According to SOGGA, Zr2Co3Si4 in P2_1/c, #14 has a density of states within about 0.4 eV of the Fermi level of 0.559 states/eV per atom. At the PBEsol+DMFT level, the (100) surface of Fe2RhAu in I4/mmm (5.7 Å film) shows a largest lasting moment of a d shell in the paramagnet of 2.824 μB and a largest instantaneous moment of a d shell of 2.953 μB. At the r2SCAN meta-GGA level, Ti2NbAl5 in I4/mmm, #139 shows a density of states within about 0.2 eV of the Fermi level of 0.569 states/eV per atom. According to r2SCAN meta-GGA, AmP in Fm-3m has a volume of 23.7 Å³ per atom. In the lab, AmP (Fm-3m) shows a volume of 23.29 Å³/atom (diffraction).